Simulation summary

Q: What does PBEsol give for Ag substituting for Hg (8-fold site) in Li4MgHg2Ge [R3m] (1 in 8)?
A: The lattice parameter a is 4.538 Å, the c-axis length is 22.85 Å, the avg. dopant–NN distance (8 neighbors) is 2.753 Å and the volume change per atom is -0.961 %.

Task: estimate the LDA result for Al4ZnPt [I422].
Answer: lattice parameter a 6.126 Å, c-axis length 4.967 Å, crystallographic density Dx 6.564 g/cc, average distance from each atom to its closest neighbor 2.584 Å and shortest interatomic contact 2.483 Å

Q: What does r2SCAN give for In substituting for Ge (next to 3 Ge and 1 Si) in Ge3Si [P2/m] (1 in 24)?
A: The lattice parameter a is 6.588 Å, the unit-cell parameter b is 3.948 Å, the c-axis length is 6.875 Å, the avg. dopant–NN distance (4 neighbors) is 2.565 Å and the volume change per atom is 1.429 %.

Q: What does PBE give for ordered InP0.25As0.75 [R3m]?
A: The lattice parameter a is 4.327 Å and the c-axis length is 42.35 Å.

Q: What does PBE give for PtFe [R-3m]?
A: The lattice parameter a is 2.728 Å, the c-axis length is 13.14 Å, the crystallographic density Dx is 14.76 g/cc, the average distance from each atom to its closest neighbor is 2.698 Å and the shortest interatomic contact is 2.698 Å.
In experiments on PtFe (tetraferroplatinum, tetragonal, P4/mmm), the density is 15.16 g/cm³.

Q: What does r2SCAN give for Al replacing Si (5-fold site) in IrLaSi3 [I4mm] (substitution level 1/15)?
A: The lattice parameter a is 4.295 Å, the c-axis length is 9.905 Å, the avg. dopant–NN distance (5 neighbors) is 2.633 Å and the volume change per atom is 0.686 %.

Q: What does r2SCAN give for As replacing P in InPd5P [P4/mmm] (substitution level 1/4)?
A: The lattice parameter a is 3.972 Å, the c-axis length is 6.979 Å, the avg. dopant–NN distance (8 neighbors) is 2.484 Å and the volume change per atom is 1.060 %.

Task: estimate the r2SCAN result for Sn6Ge3Si5 [P1].
Answer: lattice parameter a 4.210 Å, unit-cell parameter b 9.492 Å and c-axis length 10.25 Å

Task: estimate the PBEsol result for TiCoNiSi6 [P3m1].
Answer: lattice parameter a 3.661 Å and c-axis length 10.74 Å

Task: estimate the PBE+D3(BJ) result for Sr3Fe2O5Br2 [I4/mmm] (remark: not the ground state).
Answer: lattice parameter a 3.911 Å and c-axis length 25.64 Å
As measured, it has a = 3.96, c = 25.425 Å (powder XRD).

Q: What does PBEsol give for Zn5Pd5YLa [P3m1]?
A: The lattice parameter a is 5.296 Å and the c-axis length is 8.572 Å.

Task: estimate the PBE+D3(BJ) result for ZnPbSSe [P3m1].
Answer: lattice parameter a 3.921 Å and c-axis length 15.17 Å

Task: estimate the PBEsol result for Sn substituting for In (site 2 of 2) in In2GaSb3 [P3m1] (1 in 8).
Answer: lattice parameter a 4.530 Å, c-axis length 11.15 Å, avg. dopant–NN distance (4 neighbors) 2.850 Å and volume change per atom 1.178 %

Q: What does PBE give for B replacing Ni in Al4NiCo3 [Im-3m] (substitution level 1/4)?
A: The lattice parameter a is 5.714 Å, the avg. dopant–NN distance (8 neighbors) is 2.428 Å and the volume change per atom is -0.870 %.

Task: estimate the PBE result for Mn substituting for Cr in TiCrO4 [Cmmm] (1 in 4).
Answer: lattice parameter a 6.431 Å, unit-cell parameter b 6.473 Å, c-axis length 2.936 Å, avg. dopant–NN distance (6 neighbors) 1.916 Å and volume change per atom -0.392 %

Q: What does r2SCAN give for Mo2ZrN3 [Cmc21]?
A: The lattice parameter a is 2.973 Å, the unit-cell parameter b is 15.14 Å, the c-axis length is 5.757 Å, the crystallographic density Dx is 8.335 g/cc, the average distance from each atom to its closest neighbor is 2.176 Å and the shortest interatomic contact is 2.129 Å.

Q: What does r2SCAN give for N substituting for C (site 2 of 8) in SnSi7C8 [Pm] (12.5% N)?
A: The lattice parameter a is 5.441 Å, the unit-cell parameter b is 3.129 Å, the c-axis length is 10.20 Å, the avg. dopant–NN distance (4 neighbors) is 1.914 Å and the volume change per atom is -1.121 %.

Q: What does PBE give for Sc substituting for Hf in Zn2HfO4 [Fd-3m] (1 in 4)?
A: The lattice parameter a is 8.750 Å, the avg. dopant–NN distance (4 neighbors) is 2.007 Å and the volume change per atom is -0.729 %.

Task: estimate the PBE result for Hg2K [Imma].
Answer: lattice parameter a 5.371 Å, unit-cell parameter b 8.168 Å, c-axis length 9.422 Å, crystallographic density Dx 7.075 g/cc, average distance from each atom to its closest neighbor 3.319 Å and shortest interatomic contact 3.140 Å
In experiments on it, a = 5.16, b = 8.1, c = 8.77 Å (diffraction, on the paper's own axes) and the density is 7.95 g/cm³ (α, Hg2K type, orthorhombic).

Q: What does r2SCAN give for Ta5NbN6 [P-62m]?
A: The lattice parameter a is 5.211 Å, the c-axis length is 5.823 Å, the crystallographic density Dx is 13.12 g/cc, the average distance from each atom to its closest neighbor is 2.087 Å and the shortest interatomic contact is 2.043 Å.

Task: estimate the LDA result for LaPdGa3 [I-4m2].
Answer: lattice parameter a 4.227 Å, c-axis length 10.47 Å, crystallographic density Dx 8.069 g/cc, average distance from each atom to its closest neighbor 2.647 Å and shortest interatomic contact 2.477 Å

Task: estimate the r²SCAN+rVV10 result for Tl2O [R-3m].
Answer: lattice parameter a 3.504 Å, c-axis length 38.27 Å, crystallographic density Dx 10.40 g/cc, average distance from each atom to its closest neighbor 2.524 Å and average interlayer spacing 6.378 Å
In experiments on Tl2O (R-3m), a = 3.516, c = 37.84 Å (diffraction) and the density is 10.36 g/cm³ (rhombohedral).

Task: estimate the PBEsol result for CdAs [Pbca].
Answer: lattice parameter a 5.969 Å, unit-cell parameter b 7.820 Å, c-axis length 8.027 Å, crystallographic density Dx 6.642 g/cc, average distance from each atom to its closest neighbor 2.546 Å and shortest interatomic contact 2.460 Å
Measurements on it find a = 5.993, b = 7.819, c = 8.011 Å (powder, X-ray diffraction, on the paper's own axes) and a density of 6.63 g/cm³ (orthorhombic).

Q: What does PBE+D3(BJ) give for Ga2TeSe [P3m1]?
A: The lattice parameter a is 3.932 Å and the c-axis length is 32.58 Å.